Calculated properties

With HSEsol, we obtain for Mn2Fe2CoNi3 (Fmmm) (remark: doubtful: the cells may differ in a second way, such as a distortion that only some of them made, so their differences needn't come from the stated change) a net moment of 0.25 μB per atom.

Calculations on UAsS (I4/mmm) with LDA yield a net moment of 0.67 μB per atom. In experiments on UAsS (P4/nmm), the saturation moment per atom is 0.39 μB (4.2 K, spontaneous moment from easy-axis magnetisation).